DFT results

Compound; Space group; Functional; Volume [Å³ per atom]; experiment
CdAgCl3; P-31m; SevenNet-0 (machine-learned potential); 27; -
Sc2YAlO6; R-3; PET-MAD-S 1.6+D3(BJ) (machine-learned potential); 12; -
In4N3P; P3m1; PBEsol; 18; -
InGa2AlO6; P1; r2SCAN; 10; -
RbAgO2; Pmmm; vdW-DF-C09; 17; -
Ta10ZrV; C2/m; HISS; 18; -
GaAsO4; I41/amd; PBEsol+D3; 11; GaAsO4 (P3121): volume 13.63 Å³/atom (293 K, diffraction)
tin triphosphide; Pmm2; r2SCAN; 19; SnP3 (R-3m): volume 20.65 Å³/atom (diffraction)